Calculated properties

PET-OMAD-S (machine-learned potential) gives the (100) surface of CrB-type YSi (space group Cmcm) (4.3 Å film) a surface energy of 1.52 J/m².

DFT (PBEsol) gives a (010) film of Cd2SnO4 (about 10 Å thick, with Mg for the outermost Cd) a calculated band gap of 1.35 eV.

vdW-DF-cx predicts that TaS2 (space group R-3m) has a density of states within about 0.2 eV of the Fermi level of 0.490 states/eV per atom.

DFT-LDA gives a (110)-oriented surface of LiPd2Cu (space group Fm-3m) (d_slab = 10.6 Å) a work function of 4.92 eV.

DFT (PBEsol) predicts that Mg2CdZnS4 (space group R-3m) has a volume of 17.6 Å³ per atom.

PBE+D3(BJ) gives a 2D sheet of HfZrN2I2 (space group R3m) (3 ML) (remark: doubtful) an ionization energy of 4.84 eV.

DFT (PBE) gives a (010)-oriented surface of Ni3Te2 (space group P21/m) (d_slab = 3.8 Å) a work function of 4.65 eV.

r2SCAN meta-GGA gives a (11-20)-oriented surface of Ga2NP (space group R3m) (d_slab = 5.3 Å) a mean distance to the nearest neighbour of 2.009 Å, a distance between the film's outermost nuclei of 4.328 Å and a shortest distance between two atoms of 1.862 Å.

DFT (PBEsol) predicts that a (100)-oriented surface of In2BAlN4 (space group I-4) (d_slab = 4.6 Å) has a work function of 4.22 eV.

DFT (PBEsol) gives the (001) surface of anhydrite (CaSO4) (space group Cmcm) (7.0 Å film) an ionization energy of 7.20 eV.

DFT (PBE) gives a 2D sheet of 1T-HfSe2 (space group P-3m1) (4 ML) an electron affinity of 5.08 eV.

optB88-vdW gives a sheet of AlBN2 an ionization energy of 5.77 eV.

revTPSS predicts that a (0001)-oriented surface of trigonal Te (d_slab = 14.0 Å) has a calculated band gap of 0.00 eV. Measurements on Te (P3121) find a band gap of 0.34 eV (at 10 K, by optical absorption, on a single crystal).

HSE06+D3(BJ) predicts that Al2AsP (space group P-4m2) (remark: doubtful: it includes the strain energy of another functional's geometry) has an energy of mixing from AlP and AlAs in the F-43m structure of 6.372 meV/atom.

PBE+U gives the (100) surface of MgTiO3 (space group C2/m) (6.3 Å film) an ionization energy of 7.31 eV.

MACE-MPA-0 (machine-learned potential) predicts that a (100)-oriented surface of PbSn4Se5 (space group I4/mmm) (d_slab = 8.5 Å) has a surface energy of 0.16 J/m².

PET-OMat-S (machine-learned potential) predicts that Cu-site Au (Au_Cu) in NiCuAl3 (space group P-3m1) (1 of 6 replaced) has a substitution energy of -0.17 eV.

HSE06 hybrid DFT predicts that wurtzite BP has a calculated smallest direct gap of 3.635 eV. When BP (F-43m) is measured, the smallest direct gap is 4.25 eV (film, photo- and electroreflectance).

DFT-LDA predicts that C-site F (F_C) (site 2 of 2) in TiMoCN (space group P3m1) (1 of 8 replaced) (remark: doubtful: it includes the strain energy of another functional's geometry) has a substitution energy of -2.59 eV.

DFT (PBEsol) gives NbMoS4 (space group Pmn21) a formation energy of -0.78 eV per atom.

r2SCAN0 gives a (110)-oriented surface of YPaO4 (space group I41/amd) (d_slab = 7.5 Å) an electron affinity of 0.81 eV.

HSE06@PBE gives a (001)-oriented surface of stishovite (SiO2) (space group P42/mnm) (d_slab = 5.4 Å) an electron affinity of 3.07 eV. When SiO2 (amorphous) is measured, the electron affinity is 0.9 eV (298 K).

MEAM (force field) gives a (10-10)-oriented surface of MgAl (space group R-3m) (d_slab = 5.3 Å) a surface energy of 0.75 J/m².

LAK gives the (100) surface of HfSnO4 (space group Cmmm) (13.4 Å film) an ionization energy of 7.77 eV.

PBE0@PBE predicts that CsCl-type CsI (space group Pm-3m) has a calculated band gap of 5.70 eV. Experiment gives it a band gap of 6.2 eV.

HSE06 hybrid DFT gives Si (space group Ia-3) a calculated band gap of 0.00 eV. Experiment gives Si (Ia-3) a band gap of 0.03 eV (BC8, direct).

DFT (PBE) predicts that a (10-10)-oriented surface of FeSi (space group P63/mmc) (d_slab = 7.2 Å) (remark: doubtful) has a spin polarisation near the Fermi level of -29.93 %.

DFT (PBE) predicts that a (10-10)-oriented surface of K2PtF6 (space group P-3m1) (d_slab = 20.4 Å) has an electron affinity of 3.35 eV.

DFT (PBEsol) predicts that a (110)-oriented surface of HfZrNbN3 (space group I4mm) (d_slab = 4.5 Å) has a work function of 2.95 eV.

DFT-LDA gives O-site N (N_O) (site 6 of 6) in TaNbO5 (space group P2/m) (5% N doping) a net spin moment of the cell of 1 μB.

DFT (PBEsol) predicts that a (101)-oriented surface of L10 MnGa (space group P4/mmm) (d_slab = 6.5 Å) has a density of states within about 0.2 eV of the Fermi level of 0.734 states/eV per atom, a spin polarisation near the Fermi level of -32.77 % and a largest spin moment on one atom of 3.067 μB.

HSE06@PBE predicts that ilmenite LiNbO3 has a calculated band gap of 5.90 eV. In the lab, LiNbO3 (R3c) shows an optical gap of 3.7 eV (single crystal).